Computed values

| compound | symmetry | theory | C33 [GPa] | C44 [GPa] | C66 [GPa] | measured |
|---|---|---|---|---|---|---|
| Ca3Cr2Si3O12 | Ia-3d | optB88-vdW | 292 | 80.1 | 80.1 | C44 84 GPa (uvarovite, garnet, single crystal, 298 K) |
| L12 FeNi₃ | - | HSE06 | 254 | 143 | 143 | C44 123 GPa (rectangular parallelepiped resonance) |
| kagome-staircase nickel orthovanadate | - | optB86b-vdW | 222 | 59.2 | 63.5 | - |
| alunite (KAl₃(SO₄)₂(OH)₆) | - | HSE06 | 58.3 | 36.3 | 67.5 | - |
| beta-AgI | P63mc | HSE06+D3 | 45.3 | 3.4 | 3.4 | C33 35.4 GPa (wurtzite, 298 K), C44 3.73 GPa (β, single crystal, 298 K, constant electric field), C66 3.99 GPa (wurtzite, 298 K) |
| α-BeH2 | Ibam | HSE06 | 93.4 | 32.7 | 24.3 | - |
| orthorhombic dipotassium sulfate | - | r²SCANh | 61.2 | 13.8 | 20.7 | - |
| filled skutterudite CeRu₄Sb₁₂ | - | optB86b-vdW | 206 | 46.3 | 46.3 | - |
| α-gallium mononitride | - | r²SCAN+D3 | 406 | 98.2 | 116 | C33 398 GPa (single crystal, 300 K), C44 105 GPa (wurtzite), C66 123 GPa |
| antifluorite dimagnesium plumbide | - | MS2 | 68.3 | 28.2 | 28.2 | C44 30.9 GPa |
| filled skutterudite LaRu₄P₁₂ | - | vdW-DF3-opt2 | 303 | 104 | 104 | - |
| rhombohedral Na₂Mg(CO₃)₂ | No. 148 | r²SCAN0 | 113 | 26.6 | 71.6 | - |